| formula | symmetry | system | theory | remark | result | observed |
|---|---|---|---|---|---|---|
| double perovskite Sr2AlTaO6 | Fm-3m | - | PBEsol | - | Hill-averaged shear modulus GH 115.0 GPa; Young's modulus E in the Hill approximation 285.7 GPa; elastic tensor component C11 325.1 GPa; elastic tensor component C12 114.0 GPa; elastic tensor component C44 121.8 GPa | - |
| BaSrHgP2 | Cmc2_1 | - | HSE06 | - | theoretical min. direct gap 1.039 eV | - |
| Al2BN2P | Imm2 | - | HSE12s | - | theoretical electronic band gap 1.73 eV | - |
| ScAgGaSn | Pmmm | - | HSE06 | - | cell volume per atom 19.6 Å³ per atom | - |
| Ga3Al3N2Sb4 | P3m1 | - | PET-MAD-S 1.6 (machine-learned potential) | doubtful: the cell is unstable against strain in DFT | elastic tensor component C11 -485.1 GPa; elastic tensor component C12 611.5 GPa; elastic tensor component C13 41.75 GPa; elastic tensor component C33 138.2 GPa; elastic tensor component C44 10.67 GPa | - |
| MgYAlPb2 | P3m1 | - | HSE06 | - | theoretical electronic band gap 0.00 eV | - |
| In5Al2As5P2 | R3m | - | LDA | doubtful: the gap is so narrow that the bands may be inverted | conduction-band effective mass 0.03 m0 | - |
| MgHgZnCdTe4 | Cm | -3% biaxial strain in the (010) plane | PBEsol | - | energy relative to the unstrained structure 11.03 meV atom⁻¹; average in-plane stress (tensile positive) -1.692 GPa | - |
| FrCs3Cl4 | Cmmm | - | r2SCAN | - | ρ_calc 3.624 g cm⁻³; mean NN distance 3.508 angstrom; lattice parameter along the a axis 9.967 angstrom; b-axis lattice constant 14.09 angstrom; c-axis lattice parameter 4.981 angstrom; average distance from the Cl site to its 6 nearest neighbors 3.523 angstrom | - |
| Sn3Ge8Si | P3m1 | +6.75% shear strain between [11-20] and [0001] | r2SCAN | - | mean NN distance 2.491 angstrom; shortest Sn–X distance (X in the first shell) 2.572 angstrom; longest center-to-vertex distance in the Sn coordination polyhedron 2.664 angstrom | - |
| Cu2HgGeSe2Te2 | Fmm2 | -0.8% biaxial strain in the (010) plane | PBEsol | - | softest optical mode frequency at q = 0 (negative if unstable) 30.52 cm⁻¹ | - |
| HfTi3Zn2 | P4mm | - | r²SCAN+SOC | - | formation energy -0.18 eV per atom | - |
| Cd4MgS5 | I-4m2 | - | SevenNet-l3i5 (machine-learned potential) | without LO-TO splitting | highest-frequency Γ mode without LO–TO splitting 331 cm⁻¹ | - |
| Be2Zn3SSe4 | R3m | at 2 GPa | r²SCAN+rVV10 | - | cell volume per atom 19.2 Å³ per atom | - |
| Ag3Cu | Pm-3m | - | r2SCAN | - | electronic DOS in a window of about ±0.2 eV centered on the Fermi energy 0.258 states/eV per atom | - |
| MnGa2Al6 | P-62m | - | PET-OMat-S (machine-learned potential) | without LO-TO splitting | highest-frequency Γ mode without LO–TO splitting 314 cm⁻¹ | - |
| Ga5As4Sb | Imm2 | - | r²SCAN+D3(BJ)-ATM | - | conduction-band effective mass 0.05 m0 | - |
| BeZn2 | I4/mmm | - | PBEsol | - | theoretical electronic band gap 0.00 eV | - |
| Sc2GaC | P6_3/mmc | - | HSE06 | - | electronic DOS in a window of about ±0.2 eV centered on the Fermi energy 0.328 states/eV per atom | - |
| SrInAgSe3 | Cmcm | on the lattice of SrYAgSe3 | r2SCAN | - | mean NN distance 2.745 angstrom; average distance from the In site to its 6 nearest neighbors 2.872 angstrom | - |
| ScBr2I | C2/m | at 2 GPa | HSE06+D3(BJ) | - | softest optical mode frequency at q = 0 (negative if unstable) 54.62 cm⁻¹ | - |
| Ba6InGaO10 | I-42m | - | WC | doubtful: it includes the strain energy of another functional's geometry | ΔE_mix vs. I4/mcm Ba3GaO5 and I4/mcm Ba3InO5 8.166 meV atom⁻¹ | - |
| LuInB2O6 | R-3 | - | LDA | - | conduction-band effective mass 0.57 m0 | - |
| Ba3Sc2Cu2O5Se2 | I4/mmm | on the lattice of Ba3Sc2Cu2O5S2 | HSE06 | - | softest optical mode frequency at q = 0 (negative if unstable) 51.34 cm⁻¹ | - |
| CdY2Ag | P4/mmm | +1.2% biaxial strain in the (001) plane | HISS | - | theoretical electronic band gap 0.00 eV | - |
| V4W | R-3m | - | HSE06 | - | theoretical electronic band gap 0.00 eV | - |
| α-rhombohedral boron | - | +2.4% biaxial strain in the (0001) plane | r2SCAN | - | static relative permittivity 9.2 | unstrained B (β-rhombohedral, R-3m): static permittivity = 10.6 (DC) |
| Ti6Cd2Cu | Fmmm | +0.75% uniaxial strain along [010] | PET-MAD-S 1.6 (machine-learned potential) | without LO-TO splitting | highest-frequency Γ mode without LO–TO splitting 271 cm⁻¹ | - |
| BiGaO3 | Pmc21 | - | SevenNet-l3i5+D3(BJ) (machine-learned potential) | - | cell volume per atom 13.0 Å³ per atom | - |
| Y2Cu3Si | R-3m | - | PET-OMat-S (machine-learned potential) | - | formation energy -0.34 eV per atom | - |
| NbPt2 | Immm | - | PET-MAD-S 1.6 (machine-learned potential) | - | cell volume per atom 15.9 Å³ per atom | volume = 15.60 Å³/atom (diffraction) |
| AgAlSeTe | Cc | - | PBEsol | - | formation energy -0.42 eV per atom | - |